Simulation summary

With N12-SX, we obtain for trigonal Au1 Ni1 Pb2 (P-3m1) a DOS within ~0.2 eV of EF of 0.412 states/eV per atom and a Fermi velocity averaged over the Fermi surface of 9.679 10⁵ m/s.
As measured, CaCd2Sb2 (P-3m1) has a volume of 28.44 Å³/atom (diffraction). With DFT-PBEsol, we obtain for CaCd2Sb2 (P-3m1) an atomic volume of 27.9 Å³/atom.
In experiments on CdO (Fm-3m), the smallest direct gap is 2.26 eV (polycrystal, optical, degenerate n-type, annealed at 900 C, Burstein shifted, photocurrent spectroscopy). Calculations on wurtzite CdO (P6₃mc) with DFT (r2SCAN) yield a calculated minimum direct energy gap of 0.181 eV.
With PBEsol+D3(BJ), we obtain for Cs3RbAu2Bi2 (Pm) (remark: doubtful: it relaxed to a cell whose proportions differ from the given one's by over 8%) a conduction-band effective mass of 0.35 m0.
With DFT-PBEsol, we obtain for trigonal ordered Mg₀.₅Zn₀.₅S₀.₆₂₅Se₀.₃₇₅ (P3m1) an atomic volume of 22.0 Å³/atom.
Experiment gives F1 Lu1 S1 (P4/nmm) a = 3.694, c = 6.808 Å (293 K, powder X-ray diffraction). Experiment gives F1 Lu1 S1 (hexagonal β, P63/mmc) a density of 6.73 g/cm³ (X-ray density). Calculations on tetragonal F1 Lu1 S1 (P4/nmm) with DFT (r2SCAN) yield a density of 8.169 g/cm3, an average distance from each atom to its closest neighbor of 2.517 Å, an a-axis lattice constant of 3.687 Å, a unit-cell parameter c of 6.761 Å and an average Lu-site bond length (4 nearest neighbors) of 2.403 Å.
With hybrid DFT (HSE06), we obtain for rhombohedral F6 Ru1 V1 (R-3) a total magnetic moment per atom of 0.12 μB per atom.
With DFT (r2SCAN), we obtain for tetragonal Cu1 Pd5 Ti2 (I4/mmm) (biaxially strained by -2.4% in the (001) plane) an a-axis lattice constant of 5.414 Å, a unit-cell parameter c of 7.745 Å, a density of 10.11 g/cm3, an average distance from each atom to its closest neighbor of 2.707 Å, a shortest Pd–neighbor distance in the first coordination shell of 2.707 Å and a maximum distance from Pd to its first-shell neighbors of 2.723 Å.